{"formula": "InGa₂NAs₂", "sg": "P3m1", "xc": "PET-OMAD-S (machine-learned potential)", "modulus of rigidity (Hill average) [GPa]": 22.40, "Hill-averaged Young's modulus [GPa]": 60.88, "c11 [GPa]": 90.08, "c12 [GPa]": 64.84, "c13 [GPa]": 46.31, "c33 [GPa]": 162.1}
{"formula": "Pb3SSeTe", "sg": "P3m1", "xc": "PBEsol", "modulus of rigidity (Hill average) [GPa]": 29.41, "Hill-averaged Young's modulus [GPa]": 74.26, "c11 [GPa]": 89.77, "c12 [GPa]": 27.02, "c13 [GPa]": 40.45}
{"formula": "AgScO₂", "sg": "P3m1", "xc": "PBE", "remark": "doubtful: the cell is unstable against strain in DFT", "modulus of rigidity (Hill average) [GPa]": 14.80, "Hill-averaged Young's modulus [GPa]": 41.93, "c11 [GPa]": 121.6, "c12 [GPa]": 81.68, "c13 [GPa]": 58.40, "c33 [GPa]": 119.5}
{"formula": "PbGeSeTe", "sg": "R3m", "xc": "MACE-MPA-0 (machine-learned potential)", "modulus of rigidity (Hill average) [GPa]": 15.25, "Hill-averaged Young's modulus [GPa]": 39.19, "c11 [GPa]": 61.26, "c12 [GPa]": 20.09, "c13 [GPa]": 21.87, "c33 [GPa]": 34.12}
{"formula": "WTiRh₃Al₇", "sg": "P312", "xc": "PET-OMAD-S (machine-learned potential)", "modulus of rigidity (Hill average) [GPa]": 60.25, "Hill-averaged Young's modulus [GPa]": 158.6, "c11 [GPa]": 227.3, "c12 [GPa]": 122.3, "c13 [GPa]": 81.62, "c33 [GPa]": 268.5}
{"formula": "NiO", "sg": "R3̄m", "xc": "PBEsol", "modulus of rigidity (Hill average) [GPa]": 77.29, "Hill-averaged Young's modulus [GPa]": 207.9, "c11 [GPa]": 324.6, "c12 [GPa]": 165.7, "c13 [GPa]": 186.4, "c33 [GPa]": 288.6, "expt.": "shear modulus = 90.5 GPa (trigonal, single crystal, 296 K, Hill average from single-crystal constants, ultrasonic pulse), Young's modulus = 231.9 GPa (single crystal, 298 K, Voigt-Reuss-Hill average of measured pseudocubic elastic constants)"}
{"formula": "MnNiC2O6", "sg": "R-3", "xc": "PET-OMat-S (machine-learned potential)", "modulus of rigidity (Hill average) [GPa]": 52.90, "Hill-averaged Young's modulus [GPa]": 136.7, "c11 [GPa]": 225.8, "c12 [GPa]": 80.60, "c13 [GPa]": 69.70, "c33 [GPa]": 131.3}
{"formula": "GaAl₃Sb₂As₂", "sg": "Amm2", "xc": "PBEsol", "modulus of rigidity (Hill average) [GPa]": 33.81, "Hill-averaged Young's modulus [GPa]": 85.61, "Poisson's ratio (Voigt–Reuss–Hill average)": 0.266, "empirically estimated Vickers hardness [GPa]": 5.105, "polycrystalline longitudinal sound velocity [km s⁻¹]": 4.933}